First-principles data

At the DFT-r2SCAN level, tetragonal ZrRu4Al3 [P4/mmm] shows an average volume per atom of 14.3 Å³ per atom.

According to BEEF-vdW, orthorhombic Hf2Mo2C3N [Pmmm] has an average volume per atom of 11.6 Å³ per atom.

According to DFT (LDA), cubic IrAsTe [P2_13] has an average volume per atom of 19.4 Å³ per atom.

At the PET-OMat-S (machine-learned potential) level, In4SbBi3 [P-43m] shows an average volume per atom of 39.4 Å³ per atom.

At the N12 level, monoclinic RhAl [P2/m] shows an average volume per atom of 13.7 Å³ per atom.

According to DFT-HSE06, rhombohedral La2CoNiS6 [R-3] has an average volume per atom of 18.6 Å³ per atom.

At the HISS level, Ta10MoW [P-1] shows an average volume per atom of 17.7 Å³ per atom.

At the DFT-PBEsol level, monoclinic BAl2N3 [Cc] (under biaxial strain of -1% in the (100) plane) shows an average volume per atom of 8.6 Å³ per atom.

At the DFT-PBEsol level, wolframite-type ScNbO4 [P2/c] (under biaxial strain of +2% in the (001) plane) shows an average volume per atom of 11.8 Å³ per atom.

At the DFT-r2SCAN level, CdHOBr [P63mc] (+3% biaxial strain in the (0001) plane) shows an average volume per atom of 16.7 Å³ per atom.

Measurements on unstrained SiC (27-layer polytype, R3m) find a volume of 10.34 Å³/atom (diffraction). According to MACE-MPA-0 (machine-learned potential), tetragonal SiC [P4_2/mnm] (under biaxial strain of +0.8% in the (001) plane) has an average volume per atom of 11.2 Å³ per atom.

At the DFT-r2SCAN level, trigonal K2Mg2Si2O7 [P-31m] shows an average volume per atom of 11.3 Å³ per atom.